First-principles data

Experimentally, Cl5Hg7InS6 (P-1) has a volume of 25.02 Å³/atom (293 K, diffraction). With AM05, we obtain for Cl5Hg7InS6 (space group P-1, triclinic) a mean atomic volume of 27.0 A^3/atom.
With B3LYP, we obtain for BaEu2O5Zn (space group Pnma, orthorhombic) a calculated lowest direct bandgap of 3.02 eV.
Calculations on antifluorite GeMg2 (space group Fm-3m, cubic) with revPBE+D3 yield a mean atomic volume of 20.7 A^3/atom.
Measurements on Ga2O3 (C2/m) find a = 4.982, c = 13.433 Å (298 K, on the paper's own axes). With r2SCAN+D4, we obtain for monoclinic Ga2O3 an a of 12.204 Å, a length of lattice vector b of 3.031 Å, a cell parameter along the c axis of 5.795 Å and an interaxial angle β of 103.82 °.